V3B3C (Cmcm) by r²SCAN+D3(BJ) => ΔHf -0.81 eV per atom
GeSe2 (I-42d), Sn substituting for Ge, 1 in 10 by GGA-PBEsol => ΔE_sub -0.10 eV
Mn3CoSi (P213) by GGA-PBEsol => lowest ω_opt(Γ) (< 0 if imaginary) 63.12 cm-1
NbZn2Al (P4/mmm), neutral Al on the Zn site (Al_Zn), 32-atom supercell by r²SCAN => electronic density of states near the Fermi level (within about 0.4 eV) 0.222 states/eV per atom
ScHf3Te8 (C2/m), two-dimensional crystal, 2 ML by optB88-vdW (remark: doubtful) => WF 5.42 eV
Ba6Ni2SiO7 (P1), near configuration by r²SCAN+rVV10 => net spin magnetic moment per cell 6 Bohr magnetons, largest local magnetic moment (spin contribution) 1.438 Bohr magnetons
AgCu2PS4 (Pmn21), substitutional Mn on the P site (Mn_P), on 1 of 4 sublattice sites by optB88-vdW (remark: doubtful: it includes the strain energy of another functional's geometry) => ΔE_sub -0.61 eV
RaO (Fm-3m), (110) surface, 4.0 Å film by PET-MAD-S 1.6 (machine-learned potential) => γ_surf 0.30 J/m^2
Pt11Al5 (P2/m), substitutional Pd on the Pt site (Pd_Pt) (site 1 of 7), on 1 of 22 sublattice sites by r²SCAN => electronic density of states near the Fermi level (within about 0.4 eV) 0.347 states/eV per atom
BaCa2Br6 (P-31m), (11-20)-oriented surface, slab thickness = 11.0 Å by r²SCAN => electron affinity 2.19 eV
Al2PAs (P-4m2), neutral As-on-P antisite, 32-atom cell, from the pure elements by GGA-PBEsol => defect formation enthalpy ΔHf 0.28 eV
TaFePt2 (I4/mmm), neutral Fe vacancy (V_Fe), 36-atom supercell, referenced to the pure elements by OFR2 (remark: doubtful: it includes the strain energy of another functional's geometry) => defect formation enthalpy ΔHf 1.10 eV
Au2Cu (I4/mmm) by PBEsol+D3(BJ)-ATM => electronic density of states near the Fermi level (within about 0.4 eV) 0.277 states/eV per atom
BaTa2O6 (P4/mmm), neutral O vacancy (6-fold site), 36-atom cell by r²SCAN => average outward breathing displacement of the defect's nearest neighbours 0.159 angstrom, largest displacement magnitude among host-lattice atoms 0.159 angstrom
Ge2SbTe4 (C2/m), (110) surface, 7.8 Å film by HSE (remark: doubtful: it includes the strain energy of another functional's geometry) => γ_surf 0.17 J/m^2
FeIr6Pt (P4/mmm), substitutional Co on the Ir site (Co_Ir) (next to 2 Fe, 8 Ir and 2 Pt), on 1 of 24 sublattice sites by GGA-PBEsol (remark: doubtful) => electronic density of states near the Fermi level (within about 0.4 eV) 1.118 states/eV per atom, spin polarisation of the electronic states near the Fermi level -2.88 %, net spin magnetic moment per cell 1.508 Bohr magnetons, largest local magnetic moment (spin contribution) 2.112 Bohr magnetons
PdCu2Sn2 (P-6m2), (11-20)-oriented surface, slab thickness = 6.6 Å by optB88-vdW => WF 4.56 eV
WMo3ReS10 (Cm), two-dimensional crystal, 2 ML by rev-vdW-DF2 => electronic density of states near the Fermi level (within about 0.2 eV) 0.379 states/eV per atom
MgScNi (P-62m), (10-10)-oriented surface, slab thickness = 18.2 Å by optPBE-vdW => γ_surf 1.22 J/m^2
TlAuI6 (C2/m), (010) surface, 11.2 Å film by HSE => calculated band gap 2.11 eV
PdNiSb (F-43m), (1 1 0)-oriented surface, slab thickness = 8.3 Å by HISS => WF 4.94 eV
Hf5Si3 (P63/mcm), substitutional Fe on the Si site (Fe_Si), 16.7% Fe doping by r²SCAN+SOC => electronic density of states near the Fermi level (within about 0.4 eV) 0.602 states/eV per atom, net spin magnetic moment per cell 2.221 Bohr magnetons, largest local magnetic moment (spin contribution) 2.423 Bohr magnetons, max. abs. orbital moment on a single atom 0.042 Bohr magnetons
InPd4Sb3 (Imm2) by N12 => cell volume per atom 19.8 A^3/atom
CaFe4Al8 (I4/mmm) by HSE => electronic density of states near the Fermi level (within about 0.4 eV) 0.292 states/eV per atom, spin polarisation of the electronic states near the Fermi level -22.65 %, largest local magnetic moment (spin contribution) 2.672 Bohr magnetons [experiment: ordered moment = 0.714 μB (for Fe, 4 K, neutron powder diffraction)]